{"formula": "beta-InSe", "case": "-2% (0001) biaxial strain", "xc": "SevenNet-l3i5+D3(BJ) (machine-learned potential)", "volume per atom [Å³/atom]": 29}
{"formula": "CrCo8", "sg": "I4/mmm", "case": "+2.4% axial strain along [100] at fixed cross-section", "xc": "DFT (PBEsol)", "remark": "doubtful", "density of states N(E) averaged over approximately E_F ± 0.2 eV [states/eV per atom]": 1.257, "spin polarisation in the vicinity of the Fermi level [%]": -60.10, "max. atomic spin moment m_s [Bohr magnetons]": 1.713, "strain energy E_s [meV/atom]": 7.228, "uniaxial tensile stress (negative in compression) [GPa]": 9.297}
{"formula": "PdSe", "sg": "P6_3/mmc", "xc": "BEEF-vdW", "bulk modulus B [GPa]": 98}
{"formula": "ScGa2N3", "sg": "Amm2", "xc": "HLE16", "electron effective mass m* [mₑ]": 0.19}
{"formula": "Cd2Zn4S3Se3", "sg": "P3m1", "xc": "DFT (PBEsol)", "calculated direct gap E_g,dir [eV]": 0.629}
{"formula": "MnFe4Co15", "sg": "P4/mmm", "xc": "r2SCAN meta-GGA", "calculated density [g/cm³]": 8.644, "mean NN distance [Å]": 2.496, "lattice constant a [Å]": 3.547, "unit-cell edge length c [Å]": 17.75, "mean distance between the cobalt site and the 12 closest atoms [Å]": 2.509}
{"formula": "BaNb7O9", "sg": "P4/mmm", "xc": "PET-OMAD-S (machine-learned potential)", "volume per atom [Å³/atom]": 13, "lab value": "volume = 12.86 Å³/atom (diffraction)"}
{"formula": "C2H6N10O2", "sg": "P-1", "xc": "evGW0@r²SCAN", "calculated direct gap E_g,dir [eV]": 6.402}
{"formula": "MnCoCdSi", "sg": "P4mm", "case": "+3.6% (100) biaxial strain", "xc": "DFT (PBEsol)", "net magnetic moment μ [μB/atom]": 0.7}
{"formula": "Li2HPS4", "sg": "P1", "xc": "DFT (PBEsol)", "calculated energy gap [eV]": 2.6}
{"formula": "Ga2Al4N5P", "sg": "P3m1", "xc": "r2SCAN meta-GGA", "volume per atom [Å³/atom]": 12}
{"formula": "ilmenite-type MnGeO3", "case": "under biaxial strain of -1.5% in the (0001) plane, other dimensions fixed", "xc": "SevenNet-0 (machine-learned potential)", "strain energy E_s [meV/atom]": 6.808, "average in-plane stress (tensile positive) [GPa]": -6.836}